Calculated properties

As measured, BeP2O6 (P21/c) has a volume of 11.51 Å³/atom (diffraction). According to r2SCAN+rVV10, BeP2O6 (space group Fdd2, no. 43) has an average volume per atom of 16 Å³ per atom.